DFT results

Pb3Cd2Se5 (space group C2/m), (010) surface, 9.0 Å film; HSEsol; calculated lowest direct bandgap: 1.826 eV
Ga₂PAs (space group No. 160); HSE06+D3(BJ)-ATM; calculated lowest direct bandgap: 2.011 eV; vs experiment: GaP0.5As0.5 (alloy, F-43m): smallest direct gap = 2.04 eV (polycrystal, 1e+17 carriers per cm³, 300 K, electroreflectance)
Mg6SeTe5 (space group P-3m1); PBE0@PBE; calculated lowest direct bandgap: 2.435 eV
ZnTeO4 (space group Pnma); HSEsol; calculated lowest direct bandgap: 2.675 eV
In3GaN4 (space group R3m), (11-20) surface, 8.6 Å film; PBE0; calculated lowest direct bandgap: 2.055 eV
GeSc2Se2Te2 (space group Imm2); HSE06; calculated lowest direct bandgap: 1.074 eV
MoSeTe (space group No. 186), 2D sheet, 3L; HSE06@PBE (remark: doubtful: the step to a band edge, which was taken from another method's bands, may not hold here); calculated lowest direct bandgap: 0.780 eV
titanium(IV) oxide-II, (001) facet, thickness t = 7.3 Å; r2SCAN; calculated lowest direct bandgap: 2.507 eV; vs experiment: bulk TiO2 (anatase, I41/amd): smallest direct gap = 3.98 eV (experiment quoted from earlier work)
WMo₂S₃Se₃ (space group No. 8), 2D sheet, 2L; PBE; calculated lowest direct bandgap: 1.331 eV
AlBN₂ (space group No. 26), (010) facet, thickness t = 5.0 Å; HSE06@PBE; calculated lowest direct bandgap: 3.172 eV
AlB₃N₃P (space group No. 8); vdW-DF-C09; calculated lowest direct bandgap: 0.970 eV
rhombohedral diantimony triselenide, 2D sheet, 3L; PBE+D3(BJ) (remark: doubtful: the gap is so narrow that the bands may be crossed or inverted); calculated lowest direct bandgap: 0.183 eV; vs experiment: bulk Sb2Se3 (Pnma): smallest direct gap = 1.22 eV
cubic boron nitride, (110) facet, thickness t = 5.1 Å; HSE06; calculated lowest direct bandgap: 4.783 eV; vs experiment: BN (hexagonal (h-BN), P63/mmc): smallest direct gap = 6.4 eV (film, 300 K, photocurrent spectroscopy)
antifluorite Na2S (space group Fm-3m), (111) surface, 11.3 Å film; HSE03; calculated lowest direct bandgap: 3.118 eV
GaAl4P5 (space group R3m); PBEsol+D3; calculated lowest direct bandgap: 2.162 eV
indium aluminum oxide (InAlO₃) (space group No. 160), (112̄0) facet, thickness t = 6.5 Å; HSE06@PBE; calculated lowest direct bandgap: 3.261 eV
4H-stannic selenide, 2D sheet, 2L; r2SCAN+D3(BJ); calculated lowest direct bandgap: 1.179 eV; vs experiment: bulk SnSe2 (CdI2 type, P-3m1): smallest direct gap = 1.62 eV (single crystal, 300 K, forbidden direct transitions, optical absorption edge)
SnBiSbTe₄ (space group No. 160), 2D sheet, 1-layer-thick film; HSE06; calculated lowest direct bandgap: 1.091 eV
2H-WSSe (space group P63mc), sheet, 2 layers; LDA; calculated lowest direct bandgap: 1.298 eV; vs experiment: WSSe (alloy, P63/mmc): optical gap = 1.77 eV (1 layer, micro-photoluminescence peak)
tungsten molybdenum oxide (WMoO₆) (space group No. 38), 2D sheet, 2L; HSE06; calculated lowest direct bandgap: 1.098 eV
lithium gallium disulfide (LiGaS₂), (112̄0)-cut slab, thickness t ≈ 8 Å (ordered-cell indices), Se substitution at the outermost S sites; PBE0@PBE; calculated lowest direct bandgap: 3.772 eV
GeSiO₄ (space group No. 65); HSE06@PBE; calculated lowest direct bandgap: 4.625 eV
diamond cubic elemental silicon, (001) facet, film thickness: 20.5 Å, termination: H; LAK; calculated lowest direct bandgap: 1.436 eV; vs experiment: bulk Si (Fd-3m): smallest direct gap = 3.45 eV (low temperature)
ZrTiO4 (space group Pmn21), (100) surface, 7.8 Å film; HSE03; calculated lowest direct bandgap: 5.255 eV; vs experiment: bulk ZrTiO4 (alloy, Pbcn): band gap = 3.65 eV (diffuse reflectance at room temperature)